DFT results

Q: What does PET-OMAD-S (machine-learned potential) give for ScVSiGe in P2_1 (superlattice with a 2 + 2 repeat)?
A: The formation energy is -0.59 eV/atom.

Q: What does GGA-PBEsol give for CdHgZn2Te4 in P3m1 (superlattice with a 1 + 1 repeat)?
A: The density is 6.359 g cm⁻³, the avg. NN distance rNN is 2.683 Å, the unit-cell parameter a is 4.431 Å, the cell length c is 14.66 Å, the Cd–neighbour distance averaged over the 4 closest atoms is 2.784 Å and the Hg–neighbour distance averaged over the 4 closest atoms is 2.789 Å.

Q: What does GGA-PBE give for Hf4CN in P-421m (2 + 2 superlattice)?
A: The mean atomic volume is 15.9 A^3/atom.

Task: estimate the GGA-PBE result for Pt2NiPdSi4 in Pm (superlattice with a 1 + 1 repeat).
Answer: Ni–neighbour distance averaged over the 10 closest atoms 2.595 Å and Pd–neighbour distance averaged over the 10 closest atoms 2.643 Å

Task: estimate the GGA-PBEsol result for body-centered cubic molybdenum.
Answer: mean atomic volume 15.3 A^3/atom
Experimentally, it has a volume of 15.59 Å³/atom (diffraction).

Q: What does GGA-PBE give for LaYBr3Cl3 in P-6 (1 + 1 superlattice)?
A: The directionally averaged hole effective mass (harmonic mean) is 0.931 m_0.

Q: What does GFN1-xTB (tight binding) give for SiGe in I-4m2 (superlattice with a 3 + 3 repeat)?
A: The mean atomic volume is 23.1 A^3/atom.

Task: estimate the r²SCAN+D3(BJ) result for a 2D sheet of InGaTe2 (bilayer, one layer rotated by 180°, Te at the hollow site) (remark: doubtful).
Answer: ionization potential (IP) 4.97 eV

Q: What does r²SCAN give for Ta2MoWCN in Pm (superlattice with a 1 + 1 repeat)?
A: The W–neighbour distance averaged over the 3 closest atoms is 2.150 Å and the Mo–neighbour distance averaged over the 3 closest atoms is 2.166 Å.

Q: What does GGA-PBE give for AlGaP2O8 in C2 (superlattice with a 1 + 1 repeat)?
A: The directionally averaged hole effective mass (harmonic mean) is 2.977 m_0.

Q: What does GGA-PBEsol give for Co3SiGe in P-6m2 (superlattice with a 1 + 1 repeat)?
A: The mean atomic volume is 12.0 A^3/atom.

Task: estimate the r²SCAN result for CsRbBr2 in P4/mmm (superlattice with a 4 + 4 repeat) (remark: doubtful: the result may have an error that comes from the set-up or the analysis).
Answer: CBM effective mass 0.41 m_0

Q: What does r²SCAN give for NaInSe2 in I-42d?
A: The CBM effective mass is 0.24 m_0.

Task: estimate the GGA-PBE result for SnPbSi2Ge4 in P3m1 (superlattice with a 1 + 1 repeat) (remark: doubtful: it includes the strain energy of another functional's geometry).
Answer: formation energy 0.19 eV/atom

Q: What does PBE+D3(BJ) give for AlInB2Sb4 in P-4m2 (1 + 1 superlattice)?
A: The bulk modulus B0 is 67 GPa.

Task: estimate the GGA-PBE result for ZrTaCN in R3m (remark: doubtful: it includes the strain energy of another functional's geometry).
Answer: formation energy -1.17 eV/atom